Task: estimate the HSE06 result for H3PO4 (space group P21/c).
Answer: a-axis length 5.927 Å, b-axis length 4.814 Å, c-axis lattice parameter 12.470 Å and crystallographic angle β 96.79 deg

Task: estimate the LAK result for alpha-MnAs (space group No. 194).
Answer: a-axis length 3.834 Å and c-axis lattice parameter 5.888 Å
Experimentally, it has a = 3.72, c = 5.71 Å (NiAs type (B8)).

Q: What does BEEF-vdW give for tetragonal Cr5Si3?
A: The a-axis length is 9.076 Å and the c-axis lattice parameter is 4.576 Å.
Experimentally, it has a = 9.17, c = 4.636 Å (tetragonal, X-ray diffraction).

Q: What does r2SCANh give for α-Sr3(PO4)2?
A: The a-axis length is 5.381 Å and the c-axis lattice parameter is 19.775 Å.
Experiment gives it a = 5.39, c = 19.785 Å (diffraction).

Q: What does r2SCAN give for orthorhombic TmFeO3?
A: The a-axis length is 5.558 Å, the b-axis length is 7.544 Å and the c-axis lattice parameter is 5.190 Å.
Measurements on it find a = 5.576, b = 7.584, c = 5.251 Å (diffraction, on the paper's own axes).

Task: estimate the rVV10 result for wurtzite-stannite Li2CdGeS4.
Answer: a-axis length 7.854 Å, b-axis length 6.825 Å and c-axis lattice parameter 6.445 Å
When it is measured, a = 7.737, b = 6.85, c = 6.369 Å (296 K, diffraction, on the paper's own axes).

Q: What does vdW-DF-cx give for K4Nb2S11 (space group Pca21)?
A: The a-axis length is 13.105 Å, the b-axis length is 7.429 Å and the c-axis lattice parameter is 17.814 Å.
In experiments on it, a = 13.107, b = 7.471, c = 17.966 Å (293 K, diffraction, on the paper's own axes).

Task: estimate the r2SCAN-L result for Cs2TeI6 (space group No. 225).
Answer: a-axis length 11.855 Å
In experiments on Cs2TeI6 (Fm-3m), a = 11.72 Å (cubic).

Task: estimate the PBE result for Gd(NO3)(OH)2 (space group No. 4).
Answer: a-axis length 6.481 Å, b-axis length 3.760 Å, c-axis lattice parameter 7.931 Å and crystallographic angle β 95.53 deg

Task: estimate the rev-vdW-DF2 result for BaMn2As2 (space group No. 139).
Answer: a-axis length 4.057 Å and c-axis lattice parameter 13.199 Å
Experimentally, BaMn2As2 (I4/mmm) has a = 4.163, c = 13.448 Å (ThCr2Si2-type tetragonal, powder X-ray diffraction).

Q: What does r2SCAN+D3 give for hcp Ru (space group P63/mmc)?
A: The a-axis length is 2.694 Å and the c-axis lattice parameter is 4.249 Å.
Experimentally, it has a = 2.71, c = 4.28 Å (hcp, 298 K).

Q: What does rev-vdW-DF2 give for YAl2 (space group Fd-3m)?
A: The a-axis length is 7.844 Å.
Measurements on YAl2 (Fd-3m) find a = 7.86 Å (MgCu2 type (C15)).

Task: estimate the HSEsol result for Na2Ti6O13 (space group No. 12).
Answer: a-axis length 14.991 Å, b-axis length 3.700 Å, c-axis lattice parameter 9.097 Å and crystallographic angle β 98.98 deg

Task: estimate the PBE+D3 result for Ba4Ge3S9Cl2 (space group No. 173).
Answer: a-axis length 9.776 Å and c-axis lattice parameter 12.017 Å
In experiments on it, a = 9.82, c = 12.054 Å (293 K, diffraction).

Task: estimate the MS2 result for Zr5Pb3 (space group P63/mcm).
Answer: a-axis length 8.571 Å and c-axis lattice parameter 5.827 Å
Experiment gives it a = 8.529, c = 5.864 Å (D8_8).

Task: estimate the r2SCAN result for Th3P4-type Zr3N4.
Answer: a-axis length 6.779 Å
In the lab, it shows a = 6.74 Å (cubic (c-Zr3N4)).